| Crystal | Symmetry | System | Theory | Remark | Compression modulus [GPa] | expt. |
|---|---|---|---|---|---|---|
| HfGeZr2S8 | P-42m | - | SevenNet-l3i5 (machine-learned potential) | - | 92 | - |
| ordered Cd0.5Hg0.5Te | P3m1 | - | DFT (PBE) | - | 34 | - |
| ordered Mg0.5Zn0.5O | Pmm2 | - | rigid-ion Morse (force field) | - | 136 | - |
| NbCl2Br2 | Cm | - | PET-OMat-S+D3(BJ) (machine-learned potential) | - | 14 | - |
| Mg6Se5Te | P3m1 | - | DFT (PBE) | - | 42 | - |
| ZrWN2 | Pmm2 | - | PET-OMat-S (machine-learned potential) | - | 299 | - |
| cubic perovskite BaMoO3 | Pm-3m | - | DFT (PBEsol) | - | 198 | - |
| LiScBi2O7 | C2 | - | SevenNet-0 (machine-learned potential) | - | 74 | - |
| Ga2Al2N3Sb | Pm | - | PET-MAD-S 1.6 (machine-learned potential) | - | 75 | - |
| ordered CuMnP0.25As0.75 | Amm2 | - | MACE-MPA-0 (machine-learned potential) | not the ground state | 63 | - |
| zirconia | Pca21 | - | PET-OMat-S (machine-learned potential) | - | 190 | ZrO2 (ZrO2 type, 7-coordinated, P21/c): bulk modulus = 210 GPa |
| Pb3SiSe | P3m1 | - | DFT (PBE) | - | 20 | - |
| Al6P5As | P3m1 | - | PET-OMat-S (machine-learned potential) | - | 79 | - |
| Sc3NTe3 | P-62m | - | PET-OMat-S (machine-learned potential) | - | 46 | - |
| ordered Ga0.25In0.75As0.5Sb0.5 | P3m1 | - | SevenNet-0 (machine-learned potential) | - | 38 | - |
| B3 aluminum phosphide | - | - | GFN1-xTB (tight binding) | - | 70 | bulk modulus = 95 GPa |
| Li5MoNAs2 | P4/mmm | - | DFT (PBEsol) | - | 79 | - |
| InGaSe3 | R32 | at the lattice parameters of InGaS3 | MACE-MPA-0 (machine-learned potential) | - | 133 | - |
| ordered Ga0.5Al0.5Sb | R3m | - | DFT (r2SCAN) | - | 55 | - |
| Ta | Im-3m | - | optB86b-vdW | - | 205 | bulk modulus = 196.3 GPa |
| selenium | Pm-3m | - | BLYP | - | 57 | Se (P3221): bulk modulus = 14.9 GPa (single crystal, high-pressure single-crystal X-ray diffraction) |
| ordered Cd0.5Mg0.5S0.75Te0.25 | Pmmm | - | SevenNet-l3i5 (machine-learned potential) | - | 65 | - |
| double perovskite strontium copper tellurate | - | - | SevenNet-0 (machine-learned potential) | - | 109 | - |
| VTaNb2N4 | R-3m | - | MACE-MPA-0 (machine-learned potential) | - | 279 | - |